First-principles data

formula & symmetry & case & lab value & functional & remark & result \\
\hline
BeHgZn3S3Te2 & Cm & - & - & r²SCAN & without LO-TO splitting & ω$_{max}$(Γ) 474 1/cm \\
cubic boron monoarsenide & F-43m, cubic & -2% uniaxial strain along [001] & - & PET-OMAD-S+D3(BJ) (machine-learned potential) & - & ΔE vs. the undeformed cell 3.334 meV per atom; axial stress under uniaxial loading (tensile positive) -3.980 GPa \\
Cs2PoBrCl5 & I4mm & +2% biaxial strain in the (100) plane & - & PET-MAD-S 1.6 (machine-learned potential) & - & ΔE vs. the undeformed cell 1.875 meV per atom; mean in-plane normal stress in the tension-positive convention 0.432 GPa \\
FeRu$_3$Pt$_8$ & C2/m, monoclinic & - & - & GGA-PBEsol & not the ground state & mean atomic volume 14.4 Å^3/atom \\
ZrTaFe$_2$ & P4/mmm, tetragonal & - & - & HISS & - & magnetic moment 0.89 μ_B/atom \\
MgCd$_2$HgSe$_4$ & I-42m, tetragonal & - & - & GGA-PBEsol & doubtful & one-third of the trace of the high-frequency dielectric tensor 7.933; zero-frequency electronic refractive index (directional average) 2.817 \\
CdHgSTe & Pmm2 & +1.6% biaxial strain in the (001) plane & - & HSE & - & calculated E$_g$ (direct) 0.356 eV \\
Ta2CrFe & P4/mmm & - & - & r²SCAN & - & density of states N(E) averaged over approximately E$_F$ ± 0.2 eV 0.619 states/eV per atom; mean magnitude of the group velocity on the Fermi surface 3.906 10⁵ m/s; spin polarisation near the Fermi level 1.52 %; maximum site-projected spin moment 1.445 μB \\
GaAl$_2$N$_3$ & Immm, orthorhombic & - & GaAl2N3 (alloy, P63mc): band gap = 4.87 eV (film, optical transmittance and reflectance) & LDA (VWN) & - & calculated E$_g$ (direct) 2.738 eV \\
MgCu$_2$Zn$_3$ & P6/mmm, hexagonal & - & - & PET-OMAD-S (machine-learned potential) & - & mean atomic volume 14.6 Å^3/atom \\
cadmium tetraphosphide (CdP$_4$) & P2$_1$/c, monoclinic & on the lattice of MgP4 & unstrained CdP4 (monoclinic, P21/c): optical gap = 1.0 eV (polycrystal, 300 K, optical absorption edge) & HISS & - & calculated E$_g$ (direct) 1.253 eV \\
Ta$_6$O & C2/m, monoclinic & at 15 GPa & - & r²SCAN & - & a 4.788 Å; cell length b 9.440 Å; cell parameter along the c axis 4.782 Å; density 17.02 g/cm^3; average nearest-neighbor distance 2.135 Å; minimum distance from O to its nearest neighbors 2.029 Å \\
Mg$_2$Y$_2$LuIn & P-3m1, trigonal & - & - & BLYP & - & density of states N(E) averaged over approximately E$_F$ ± 0.2 eV 0.858 states/eV per atom \\
YScIn$_2$N$_4$ & P4mm, tetragonal & +2% biaxial strain in the (001) plane, other dimensions held & - & GGA-PBEsol & - & softest optical mode frequency at q = 0 (negative if unstable) -83.41 1/cm \\
Li$_5$BrI$_4$ & I4/mmm, tetragonal & - & - & PET-MAD-S 1.6 (machine-learned potential) & - & elastic stiffness coefficient c$_{44}$ 16.07 GPa; isotropic Poisson ratio (VRH) 0.230; longitudinal sound speed in the polycrystalline material 3.151 km s⁻¹; polycrystalline transverse sound velocity 1.865 km s⁻¹; θ$_D$ from the mean sound velocity 208.2 K \\
moly disilicide (MoSi$_2$) & P4/mmm, tetragonal & on the lattice of FeSi2 & unstrained MoSi2 (I4/mmm): highest zone-centre phonon = 440 cm⁻¹ (Raman scattering) & SevenNet-l3i5 (machine-learned potential) & without LO-TO splitting & ω$_{max}$(Γ) 695 1/cm \\
Ba$_2$Mn$_2$Ni$_2$Sb$_3$As & C2, monoclinic & - & - & HSE & - & magnetic moment 1.00 μ_B/atom \\
VWRhPt & Pmmm, orthorhombic & +3% shear strain between [100] and [001] & - & r²SCAN & - & density of states N(E) averaged over approximately E$_F$ ± 0.2 eV 0.519 states/eV per atom; mean magnitude of the group velocity on the Fermi surface 5.957 10⁵ m/s; ΔE vs. the undeformed cell 7.316 meV per atom; shearing stress (τ) 5.477 GPa \\
BaVNiP$_2$ & I-4m2, tetragonal & +1.6% biaxial strain in the (110) plane & - & PBEsol+DMFT & - & largest long-lived d-shell local moment in the paramagnetic state 0.780 μB; highest instantaneous on-site magnetic moment of the d electrons 1.999 μB; m*/m$_{band}$ 1.719 \\
NaK$_{2}$RbBr$_{4}$ & #10 & +3% biaxial strain in the (001) plane & - & MACE-MPA-0 (machine-learned potential) & - & ΔE vs. the undeformed cell 3.895 meV per atom; mean in-plane normal stress in the tension-positive convention 0.528 GPa \\
MgSc2Cd & P4/mmm & on the lattice of MgSc2In & - & r²SCAN & - & ρλ perpendicular to the c-axis 13.44 10⁻¹⁶ Ω m²; ρλ along the c-axis 12.23 10⁻¹⁶ Ω m² \\
SrPdAuSi2 & I-4m2 & -1.2% uniaxial strain along [110] & - & HSE & - & calculated E$_g$ 0.00 eV \\
K2NiF4-type Sr$_2$VO$_4$ & - & +0.8% biaxial strain in the (100) plane & - & GGA-PBEsol & - & density of states N(E) averaged over approximately E$_F$ ± 0.2 eV 0.323 states/eV per atom; spin polarisation near the Fermi level 82.61 %; maximum site-projected spin moment 0.632 μB; ΔE vs. the undeformed cell 1.470 meV per atom; mean in-plane normal stress in the tension-positive convention 2.279 GPa \\
Na$_2$MoO$_2$Te$_2$ & C2/c, monoclinic & - & - & GGA-PBEsol & doubtful & one-third of the trace of the high-frequency dielectric tensor 5.236; zero-frequency electronic refractive index (directional average) 2.288 \\